Calculated properties

FeCo2NiB2 in Cm, monoclinic
functional: PET-OMat-S (machine-learned potential)
cell volume per atom: 8.8 Å³ per atom

N-melilite La2Si3N4O3, (100) surface, 7.8 Å thick film
functional: PBEsol
nearest-neighbor distance averaged over all atoms: 1.754 angstrom
slab thickness d between the centres of the outermost atoms: 6.403 angstrom
shortest nearest-neighbor distance: 1.582 angstrom

ordered AlP0.5As0.5 in R-3m, rhombohedral
functional: PBE
incompressibility: 91 GPa

Cu3Sn in P6_3/mmc, hexagonal, (0001) surface, 8.5 Å thick film
functional: PBE+D3(BJ)
DOS near EF (about ±0.2 eV): 0.282 states/eV per atom

gallium nitride
functional: PBEsol
elastic constant C44: 91.43 GPa
Poisson's ratio (Hill): 0.261
longitudinal wave velocity of the polycrystalline aggregate: 7.364 km/s
polycrystalline shear wave velocity: 4.187 km/s
elastic-constant Debye temperature TD: 616.2 K
lab value: C44 105 GPa (single crystal, 300 K), Poisson's ratio 0.18 (single crystal, 298 K), longitudinal speed of sound 7.8 km/s (from the single-crystal elastic constants), transverse speed of sound 4.44 km/s (from the single-crystal elastic constants), Debye temperature 600 K (298 K)

AuGaGeTe3Se in P1, triclinic
functional: PBE
energy relative to the composition-weighted average of AuGaGeSe4 and AuGaGeTe4 in their I-4 forms: 4.390 meV per atom

RuGa3 in P4_2/mnm, tetragonal, neutral Ru vacancy (V_Ru), 32-atom simulation cell
functional: LDA
avg. 1NN radial relaxation around the defect (+ outward, − inward): -0.089 angstrom
largest displacement of a host atom: 0.126 angstrom

niobium nitride, film, in (10-10) orientation,, roughly 8 Å in thickness, outermost Nb sites occupied by Zr
functional: PBE
nearest-neighbor distance averaged over all atoms: 2.179 angstrom
thickness between the outermost atoms: 6.643 angstrom
shortest interatomic distance between a substituted site and the remainder of the film: 2.176 angstrom

Pt4S2SbSe5 in P3m1, trigonal, pair in the far arrangement
functional: PBE+D3(BJ)
DOS near EF (about ±0.4 eV): 0.264 states/eV per atom
E(pair) − E(isolated defects): -0.149 eV

ordered InSe0.5S0.5 in R3m, rhombohedral, two-dimensional (2D) nanosheet, 3-layer stack
functional: PBE0@PBE
remark: doubtful
ionization energy: 6.67 eV

ordered Hf0.25Ti0.75Si0.5Ge0.5 in Pm, monoclinic
functional: rev-vdW-DF2
remark: doubtful: it includes the strain energy of another functional's geometry
E_form: -0.67 eV atom⁻¹

Ti4N4SO in Cm, C substituting for N (site 1 of 2), 1 in 12
functional: MACE-MPA-0 (machine-learned potential)
ΔE_sub: 2.80 eV

Pt3PdGeSi3 in Pm, monoclinic
functional: PBEsol
DOS near EF (about ±0.4 eV): 0.254 states/eV per atom

ordered CdSe0.5Te0.5 in P3m1, trigonal, (11-20) surface, 6.8 Å thick film
functional: PET-OMAD-S (machine-learned potential)
surface energy σ: 0.26 J m⁻²

orthorhombic nickel germanide, (001) surface, 5.7 Å thick film
functional: PBE
DOS near EF (about ±0.2 eV): 0.553 states/eV per atom

GaAlO3 in R3c, rhombohedral
functional: HSE06
calculated widest band gap in the vicinity of the Fermi level: 5.756 eV
calculated energy separation between the highest filled and lowest empty states: 5.756 eV
lab value: GaAlO3 (alloy, R-3c): band gap 6.45 eV (film, XPS energy-loss onset)